Simulation summary

At the GLLB-SC level, Sc2AlN3 in P-3m1 (+0.8% biaxial strain in the (0001) plane) shows a theoretical band gap of 1.8 eV.

At the GGA-PBEsol level, 18R-ZnS in R3m (remark: without LO-TO splitting) shows a highest zone-center phonon frequency of 338 cm⁻¹. In the lab, ZnS (F-43m) shows a highest zone-centre phonon of 277 cm⁻¹ (Raman scattering at room temperature).

At the HSE level, Na2AgCl3 in Immm (-2% biaxial strain in the (001) plane) shows a theoretical smallest direct gap of 4.607 eV, an energy relative to the unstrained cell of 2.753 meV/atom and a mean in-plane stress, positive in tension of -1.000 GPa.

At the vdW-DF-cx level, In2GeTe in I-42d, #122 (+0.8% biaxial strain in the (001) plane) shows a volume of 34 Å³ per atom.

At the HSE level, Li5PSe in P4/mmm, #123 shows a mean electron effective mass of 0.44 electron masses.

At the DFT-LDA level, SnPtSe4 in Imma, #74 shows a volume of 24 Å³ per atom.

At the r²SCAN level, MoMn2O6 in P-31m, #162 shows a density of states within about 0.2 eV of the Fermi level of 0.195 states/eV per atom, a spin polarisation near the Fermi level of 47.78 % and a largest spin moment on one atom of 2.990 μB.

At the PET-OMat-S (machine-learned potential) level, LaCu4In in F-43m (+1% biaxial strain in the (001) plane) shows a volume of 17 Å³ per atom.

According to SevenNet-l3i5 (machine-learned potential), LaAuZn2Sn in I4mm, #107 has a volume of 23 Å³ per atom.

According to PET-OMAD-S (machine-learned potential), ordered Cd0.25Zn0.75WO4 in P2, #3 has a volume of 11 Å³ per atom.

According to HSE, MoNi in P4/mmm, #123 has a lowest optical phonon at the zone centre (negative if imaginary) of 182.9 cm⁻¹.

According to RS-DDH, Al6P5As in P-4m2, #115 (+0.8% uniaxial strain along [001]) has a theoretical band gap of 2.1 eV.

According to PET-OMat-S (machine-learned potential), PdNiSi4 in R-3m (remark: doubtful: it relaxed to a cell whose proportions differ from the given one's by over 8%) has an elastic constant C44 of 27.84 GPa, a Poisson's ratio (Hill average) of 0.388, a longitudinal speed of sound in a polycrystal of 5.815 km/s, a transverse speed of sound in a polycrystal of 2.490 km/s and an elastic Debye temperature of 340.9 K.

At the HSE12 level, TiIrRhIn in I-4m2, #119 (remark: without LO-TO splitting) shows a highest zone-center phonon frequency of 251 cm⁻¹.

According to r²SCAN, 2H-BaNiO3 in P63/mmc, #194 (+1% biaxial strain in the (0001) plane) has a strain normal to the (0001) plane of -0.262 %.

According to PBEsol+D3(BJ)+SOC, Ga4NP3 in Pmm2, #25 has a density of states within about 0.2 eV of the Fermi level of 0.015 states/eV per atom.

According to TASK, ordered Ge0.5Si0.5O2 in I41md, #109 (+2% uniaxial strain along [110], other dimensions held) has a theoretical smallest direct gap of 4.818 eV.

At the r²SCAN level, BaPtZn in P63/mmc, #194 (-1% uniaxial strain along [11-20]) shows a density of states within about 0.2 eV of the Fermi level of 0.421 states/eV per atom, an energy relative to the unstrained cell of 0.401 meV/atom and a uniaxial stress, positive in tension of -0.482 GPa.

According to HSE, Pb3S2Se in P4/mmm, #123 has a mean electron effective mass of 0.17 electron masses.

At the GGA-PBEsol level, AgCu3Ga2 in P3m1, #156 (on the lattice of AgCu3Al2) shows a resistivity from phonons at 300 K (in the basal plane) of 7.008 μΩ cm, a resistivity from phonons at 300 K (along c) of 8.058 μΩ cm, an electron-phonon coupling constant λ of 0.420 and an electrons' mean free path at 300 K of 11.84 nm.

According to GGA-PBEsol, PdAu4In in P-1 has a volume of 17 Å³ per atom.

At the HISS level, Hf2SnS2Se4 in P3m1, #156 (+1.5% biaxial strain in the (0001) plane) shows a theoretical band gap of 1.5 eV.

According to HSE, Hg2MgSTe2 in Cm has a theoretical band gap of 0.9 eV.

According to PET-OMat-S (machine-learned potential), Ca2PtAu3 in R-3m, #166 has an elastic constant C44 of 36.68 GPa, a Poisson's ratio (Hill average) of 0.373, a longitudinal speed of sound in a polycrystal of 3.313 km/s, a transverse speed of sound in a polycrystal of 1.491 km/s and an elastic Debye temperature of 181.8 K.

At the GGA-PBEsol level, La2NiZn in R3m, #160 shows a lowest optical phonon at the zone centre (negative if imaginary) of 95.06 cm⁻¹.

According to optB88-vdW, MnIrTe in F-43m (remark: without LO-TO splitting) has a highest zone-center phonon frequency of 163 cm⁻¹.

According to OFR2, Al3BN2P2 in P-4m2, #115 (remark: doubtful) has a mean electron effective mass of 0.38 electron masses.

At the vdW-DF-cx level, ordered TiW0.5Mo0.5SSe3 in Pmm2, #25 (+2% biaxial strain in the (010) plane, other dimensions held) shows a density of states within about 0.4 eV of the Fermi level of 0.595 states/eV per atom.

At the MACE-MPA-0 (machine-learned potential) level, Ti3AuAl2 in P4/mmm, #123 (remark: without LO-TO splitting) shows a highest zone-center phonon frequency of 304 cm⁻¹.

According to MACE-MPA-0+D3(BJ) (machine-learned potential), Ba2CuAgCd2S5 in Cm, #8 (+0.75% biaxial strain in the (001) plane) has a lowest optical phonon at the zone centre (negative if imaginary) of 41.37 cm⁻¹.

According to GGA-PBEsol, SnGe7C4 in P3m1 (-0.5% uniaxial strain along [11-20]) has a lowest optical phonon at the zone centre (negative if imaginary) of 40.23 cm⁻¹.

At the HSE level, LaPdZnSi2 in I-4m2, #119 (on the lattice of LaPdZnGe2) shows a density of states within about 0.2 eV of the Fermi level of 0.195 states/eV per atom.